First-principles data

* Ga4AlN5 (space group I-4m2), -1.5% biaxial strain in the (100) plane: PBE volume 11.3 Å³ per atom
* Ga2AlSb3 (space group #156): MACE-MPA-0 (machine-learned potential) volume 29.8 Å³ per atom
* Nb2WMoS8 (space group P3m1), +3% biaxial strain in the (0001) plane: GFN1-xTB (tight binding) (remark: doubtful: it relaxed to a cell whose proportions differ from the given one's by over 8%) volume 17.7 Å³ per atom
* SnGeSi2O8 (space group #12): r²SCAN volume 9.2 Å³ per atom
* ordered W0.5Mo0.5S2 (space group #187), (0001) plane strained biaxially by -2%: GFN1-xTB (tight binding) (remark: doubtful: it relaxed to a cell whose proportions differ from the given one's by over 8%) volume 16.7 Å³ per atom
* Mo3ReS8 (space group #187), (0001) plane strained biaxially by +1.6%: GFN1-xTB (tight binding) (remark: doubtful: it relaxed to a cell whose proportions differ from the given one's by over 8%) volume 18.2 Å³ per atom
* antiferrodistortive SrTiO3: LDA volume 11.5 Å³ per atom [experiment: volume = 11.84 Å³/atom (diffraction)]
* ordered CdTe0.5Se0.5 (space group #8), under uniaxial strain of +1.5% in the [010] direction: r²SCAN volume 32.1 Å³ per atom
* FeB-type TiSi (space group #62): PET-OMat-S (machine-learned potential) volume 14.9 Å³ per atom
* AlB5P6 (space group #38): PBE+D3(BJ) volume 16.3 Å³ per atom
* MnNiP (space group #189): LDA volume 10.6 Å³ per atom
* HfPdTe4 (space group #10): rev-vdW-DF2 volume 27.8 Å³ per atom
* PbTiO2Se (space group #123): PBE volume 16.9 Å³ per atom
* sudburyite (PdSb) (space group P63/mmc): r²SCAN volume 20.6 Å³ per atom [experiment: volume = 20.10 Å³/atom (diffraction)]
* HgV2P4O14 (space group P-1): PBE (remark: doubtful) volume 12.9 Å³ per atom [experiment: volume = 12.29 Å³/atom (diffraction)]
* NbW6 (space group #69), under uniaxial strain of +1% in the [001] direction: PBE volume 16.5 Å³ per atom
* Al3PAsSb (space group P3m1): r²SCAN volume 24.1 Å³ per atom
* Si7C3Ge4 (space group R3m): vdW-DF-C09 volume 16.4 Å³ per atom
* wurtzite GaP (space group #186), under uniaxial strain of -0.5% in the [11-20] direction: SevenNet-0+D3(BJ) (machine-learned potential) volume 20.1 Å³ per atom [experiment: unstrained GaP (F-43m): volume = 20.24 Å³/atom (diffraction)]
* NbW2CN2 (space group #8), (001) plane strained biaxially by +0.75%: PBEsol volume 10.4 Å³ per atom
* ScGa2AlO6 (space group #146): PBE volume 10.1 Å³ per atom
* Hf3CN2 (space group #11), (001) plane strained biaxially by -1%: PBEsol volume 11.5 Å³ per atom
* AlN (space group #187): LDA volume 8.6 Å³ per atom [experiment: AlN (P63mc): volume = 10.43 Å³/atom (diffraction)]
* ordered Mg0.25Zn0.75O (space group #9), (001) plane strained biaxially by -1%: PBEsol volume 11.8 Å³ per atom
* CuAu-ordered GaP0.5As0.5, (100) plane strained biaxially by +2%: PET-OMAD-S (machine-learned potential) volume 22.0 Å³ per atom
* Ga2AlBN4 (space group #6), (001) plane strained biaxially by -1%: LDA volume 9.3 Å³ per atom
* half-Heusler MnPtSn (space group F-43m), at 3 GPa: PBE volume 19.4 Å³ per atom [experiment: MnPtSn (F-43m) at ambient pressure: volume = 20.47 Å³/atom (diffraction)]
* CuBaF3 (space group #221): PBE volume 15.7 Å³ per atom
* MoSeTe (space group #164), (0001) plane strained biaxially by +2.4%: rev-vdW-DF2 volume 23.7 Å³ per atom
* MoSn4S10 (space group P-3m1), at 6 GPa: vdW-DF-cx volume 19.3 Å³ per atom
* Cs2FeGaS4 (space group C2): SevenNet-l3i5 (machine-learned potential) volume 32.1 Å³ per atom
* GeSiO4 (space group I41md), +2.25% uniaxial strain along [001]: PBEsol volume 8.7 Å³ per atom